Computed values

intermetallic Cu4Rh2TiAl5 (space group No. 139) by MACE-MPA-0 (machine-learned potential) -> polycrystalline shear modulus in the Voigt-Reuss-Hill approximation 65.14 GPa, Young's modulus (Voigt–Reuss–Hill average) 169.9 GPa, frequency of the highest optical mode at Γ in the computed cell 313.0 1/cm, Poisson's ratio (Voigt–Reuss–Hill average) 0.304, polycrystalline longitudinal sound velocity 5.912 km/s, shear sound speed (polycrystalline) 3.135 km/s
Ag2Sb2Se5S (space group Cm) by PET-OMat-S (machine-learned potential) -> polycrystalline shear modulus in the Voigt-Reuss-Hill approximation 9.97 GPa, Young's modulus (Voigt–Reuss–Hill average) 26.79 GPa, frequency of the highest optical mode at Γ in the computed cell 267.2 1/cm, mixing enthalpy with respect to C2/m AgSbSe3 and C2/m AgSbS3 -0.014 meV/atom, Poisson's ratio (Voigt–Reuss–Hill average) 0.344, polycrystalline longitudinal sound velocity 2.822 km/s
intermetallic Rh2CoRu5Ni4 (space group No. 8) by SevenNet-0 (machine-learned potential) -> polycrystalline shear modulus in the Voigt-Reuss-Hill approximation 48.07 GPa, Young's modulus (Voigt–Reuss–Hill average) 135.1 GPa, frequency of the highest optical mode at Γ in the computed cell 242.3 1/cm, mixing enthalpy with respect to Amm2 RhCo3Ni2 and Amm2 RhRu3Ni2 9.829 meV/atom, Poisson's ratio (Voigt–Reuss–Hill average) 0.406, polycrystalline longitudinal sound velocity 5.280 km/s
intermetallic NbTaMo7 (space group No. 42) by SevenNet-l3i5 (machine-learned potential) -> polycrystalline shear modulus in the Voigt-Reuss-Hill approximation 45.20 GPa, Young's modulus (Voigt–Reuss–Hill average) 127.8 GPa, frequency of the highest optical mode at Γ in the computed cell 218.7 1/cm, mixing enthalpy with respect to I4/mmm NbMo8 and I4/mmm NbTa8 -61.07 meV/atom, Poisson's ratio (Voigt–Reuss–Hill average) 0.414, polycrystalline longitudinal sound velocity 5.376 km/s
Al3BNP3 (space group Cm) by DFT-PBEsol -> polycrystalline shear modulus in the Voigt-Reuss-Hill approximation 59.45 GPa, Young's modulus (Voigt–Reuss–Hill average) 150.2 GPa, Poisson's ratio (Voigt–Reuss–Hill average) 0.264, polycrystalline longitudinal sound velocity 8.339 km/s, shear sound speed (polycrystalline) 4.725 km/s, elastic-constant Debye temperature T_D 627.5 K
sodium tin iodide Na2SnI4 (space group No. 65) by DFT (LDA) -> polycrystalline shear modulus in the Voigt-Reuss-Hill approximation 9.62 GPa, Young's modulus (Voigt–Reuss–Hill average) 24.78 GPa, Poisson's ratio (Voigt–Reuss–Hill average) 0.287, polycrystalline longitudinal sound velocity 2.609 km/s, shear sound speed (polycrystalline) 1.425 km/s, elastic-constant Debye temperature T_D 146.6 K
TiTa2W8 (space group C2/m) by MACE-MPA-0 (machine-learned potential) -> polycrystalline shear modulus in the Voigt-Reuss-Hill approximation 116.6 GPa, Young's modulus (Voigt–Reuss–Hill average) 311.2 GPa, Poisson's ratio (Voigt–Reuss–Hill average) 0.335, polycrystalline longitudinal sound velocity 5.213 km/s, shear sound speed (polycrystalline) 2.598 km/s, elastic-constant Debye temperature T_D 341.3 K
AlGaIn2P3Sb (space group No. 6) by DFT-HSE06 -> polycrystalline shear modulus in the Voigt-Reuss-Hill approximation 38.26 GPa, Young's modulus (Voigt–Reuss–Hill average) 96.87 GPa, mixing enthalpy with respect to Amm2 In3GaP3Sb and Amm2 Al3GaP3Sb 5.445 meV/atom, Poisson's ratio (Voigt–Reuss–Hill average) 0.266, calculated Vickers hardness (empirical relation) 5.777 GPa, polycrystalline longitudinal sound velocity 5.174 km/s
yttrium copper arsenide YCuAs2 (space group No. 139) by SevenNet-l3i5 (machine-learned potential) -> polycrystalline shear modulus in the Voigt-Reuss-Hill approximation 40.78 GPa, Young's modulus (Voigt–Reuss–Hill average) 107.2 GPa, single-crystal elastic constant C11 168.9 GPa, single-crystal elastic constant C12 63.63 GPa, single-crystal elastic constant C13 69.23 GPa, single-crystal elastic constant C33 129.1 GPa
barium yttrium lithium selenide BaYLiSe3 (space group No. 11) by DFT-r2SCAN -> polycrystalline shear modulus in the Voigt-Reuss-Hill approximation 25.93 GPa, Young's modulus (Voigt–Reuss–Hill average) 64.83 GPa, frequency of the highest optical mode at Γ in the computed cell 402.1 1/cm, Poisson's ratio (Voigt–Reuss–Hill average) 0.250, polycrystalline longitudinal sound velocity 4.093 km/s, shear sound speed (polycrystalline) 2.362 km/s
Mo2S2SeTe (space group No. 160) by rVV10 -> polycrystalline shear modulus in the Voigt-Reuss-Hill approximation 31.36 GPa, Young's modulus (Voigt–Reuss–Hill average) 78.51 GPa, single-crystal elastic constant C11 169.2 GPa, single-crystal elastic constant C12 44.35 GPa
MgNi2Si2 (space group I4/mmm) by MACE-MPA-0 (machine-learned potential) -> polycrystalline shear modulus in the Voigt-Reuss-Hill approximation 25.06 GPa, Young's modulus (Voigt–Reuss–Hill average) 69.79 GPa, single-crystal elastic constant C11 151.2 GPa, single-crystal elastic constant C12 69.43 GPa, single-crystal elastic constant C13 93.08 GPa, single-crystal elastic constant C33 170.2 GPa
tetragonal Ge2O7Y2 by SevenNet-0+D3(BJ) (machine-learned potential) -> polycrystalline shear modulus in the Voigt-Reuss-Hill approximation 52.42 GPa, Young's modulus (Voigt–Reuss–Hill average) 139.4 GPa, single-crystal elastic constant C11 239.0 GPa, single-crystal elastic constant C12 85.97 GPa, single-crystal elastic constant C13 81.75 GPa, single-crystal elastic constant C33 249.7 GPa
Al3GaMg2S4Se4 (space group No. 1) by PET-OMAD-S (machine-learned potential) -> polycrystalline shear modulus in the Voigt-Reuss-Hill approximation 19.83 GPa, Young's modulus (Voigt–Reuss–Hill average) 50.60 GPa, frequency of the highest optical mode at Γ in the computed cell 432.4 1/cm, mixing enthalpy with respect to P1 MgGa2S2Se2 and P1 MgAl2S2Se2 1.102 meV/atom, Poisson's ratio (Voigt–Reuss–Hill average) 0.276, polycrystalline longitudinal sound velocity 4.426 km/s
Mn2FePt4Ni4 (space group Immm) by SevenNet-0 (machine-learned potential) (remark: doubtful: it relaxed to a cell whose proportions differ from the given one's by over 8%) -> polycrystalline shear modulus in the Voigt-Reuss-Hill approximation 44.44 GPa, Young's modulus (Voigt–Reuss–Hill average) 122.2 GPa, frequency of the highest optical mode at Γ in the computed cell 210.2 1/cm, Poisson's ratio (Voigt–Reuss–Hill average) 0.375, polycrystalline longitudinal sound velocity 4.064 km/s, shear sound speed (polycrystalline) 1.818 km/s
molybdenum ruthenium germanide Mo3RuGe4 (space group No. 146) by PET-OMAD-S (machine-learned potential) -> polycrystalline shear modulus in the Voigt-Reuss-Hill approximation 97.58 GPa, Young's modulus (Voigt–Reuss–Hill average) 250.3 GPa, frequency of the highest optical mode at Γ in the computed cell 302.0 1/cm, mixing enthalpy with respect to P213 RuGe and P213 MoGe 14.71 meV/atom, Poisson's ratio (Voigt–Reuss–Hill average) 0.283, polycrystalline longitudinal sound velocity 5.820 km/s
K2O8SSe (space group No. 1) by DFT-PBEsol -> polycrystalline shear modulus in the Voigt-Reuss-Hill approximation 9.02 GPa, Young's modulus (Voigt–Reuss–Hill average) 22.91 GPa, frequency of the highest optical mode at Γ in the computed cell 1220 1/cm, mixing enthalpy with respect to P-1 KSO4 and P-1 KSeO4 2.330 meV/atom, Poisson's ratio (Voigt–Reuss–Hill average) 0.270, polycrystalline longitudinal sound velocity 3.288 km/s
Bi2InSSbTe5 (space group No. 6) by PET-OMAD-S+D3(BJ) (machine-learned potential) -> polycrystalline shear modulus in the Voigt-Reuss-Hill approximation 18.63 GPa, Young's modulus (Voigt–Reuss–Hill average) 49.08 GPa, frequency of the highest optical mode at Γ in the computed cell 187.0 1/cm, Poisson's ratio (Voigt–Reuss–Hill average) 0.318
cobalt selenide Co2Se3 (space group No. 167) by SevenNet-0 (machine-learned potential) -> polycrystalline shear modulus in the Voigt-Reuss-Hill approximation 28.36 GPa, Young's modulus (Voigt–Reuss–Hill average) 77.98 GPa, single-crystal elastic constant C11 148.5 GPa, single-crystal elastic constant C12 81.27 GPa, single-crystal elastic constant C13 89.54 GPa, single-crystal elastic constant C33 120.7 GPa
Sr6SnGeO2 (space group Imm2) by MACE-MPA-0 (machine-learned potential) -> polycrystalline shear modulus in the Voigt-Reuss-Hill approximation 31.91 GPa, Young's modulus (Voigt–Reuss–Hill average) 78.17 GPa, frequency of the highest optical mode at Γ in the computed cell 294.6 1/cm, mixing enthalpy with respect to Imma Sr3GeO and Imma Sr3SnO 6.834 meV/atom, Poisson's ratio (Voigt–Reuss–Hill average) 0.225, polycrystalline longitudinal sound velocity 4.388 km/s
intermetallic Ir3Rh3Co10 (space group No. 5) by PET-OMat-S (machine-learned potential) -> polycrystalline shear modulus in the Voigt-Reuss-Hill approximation 109.6 GPa, Young's modulus (Voigt–Reuss–Hill average) 244.1 GPa, frequency of the highest optical mode at Γ in the computed cell 246.9 1/cm, mixing enthalpy with respect to I-4m2 Rh3Co5 and I-4m2 Ir3Co5 2.687 meV/atom, Poisson's ratio (Voigt–Reuss–Hill average) 0.114, polycrystalline longitudinal sound velocity 4.467 km/s
intermetallic MnAl3 (space group No. 136) by PET-OMat-S (machine-learned potential) -> polycrystalline shear modulus in the Voigt-Reuss-Hill approximation 61.55 GPa, Young's modulus (Voigt–Reuss–Hill average) 152.6 GPa, single-crystal elastic constant C11 165.8 GPa, single-crystal elastic constant C12 58.97 GPa, single-crystal elastic constant C13 77.06 GPa, single-crystal elastic constant C33 124.0 GPa
quartz-type GeO2 by DFT-PBEsol -> polycrystalline shear modulus in the Voigt-Reuss-Hill approximation 25.22 GPa, Young's modulus (Voigt–Reuss–Hill average) 62.06 GPa, single-crystal elastic constant C11 57.76 GPa, single-crystal elastic constant C12 21.31 GPa, single-crystal elastic constant C13 24.12 GPa, single-crystal elastic constant C33 103.2 GPa [experiment: C11 68.1 GPa (single crystal, Brillouin scattering), C12 22 GPa (single crystal, Brillouin scattering), C13 32 GPa (single crystal, Brillouin scattering), C33 118 GPa (single crystal, Brillouin scattering); GeO2 (amorphous): shear modulus 18.7 GPa (glass, listed for glass transition range), Young's modulus 43 GPa]
NiRh3Ag2Cu6 (space group I4mm) by SevenNet-0 (machine-learned potential) -> polycrystalline shear modulus in the Voigt-Reuss-Hill approximation 42.49 GPa, Young's modulus (Voigt–Reuss–Hill average) 117.0 GPa, frequency of the highest optical mode at Γ in the computed cell 250.9 1/cm, mixing enthalpy with respect to P4/mmm Rh2AgCu3 and P4/mmm Ni2AgCu3 -1.892 meV/atom, Poisson's ratio (Voigt–Reuss–Hill average) 0.377, polycrystalline longitudinal sound velocity 4.667 km/s